DFT results

| Compound | Symmetry | Case | Theory | Remark | Result | experiment |
|---|---|---|---|---|---|---|
| intermetallic Mn3FeCo4 | I4/mmm | - | DFT-PBEsol | doubtful | longitudinal speed of sound in a polycrystal 6.851 km/s; transverse speed of sound in a polycrystal 4.136 km/s; elastic Debye temperature 623.1 K | - |
| Se (selenium) | C2/c | ε_biax = -0.5% in the (001) plane | HSE06+D3(BJ) | - | calculated smallest direct gap 1.820 eV | unstrained Se (P3221): smallest direct gap = 1.95 eV (at an unstated temperature) |
| intermetallic TlInSn2Bi2 | P1 | - | PET-OMat-S (machine-learned potential) | - | bulk modulus 38 GPa | - |
| intermetallic PdPb | Cmcm | - | AM05 | - | elastic Debye temperature 166.6 K | - |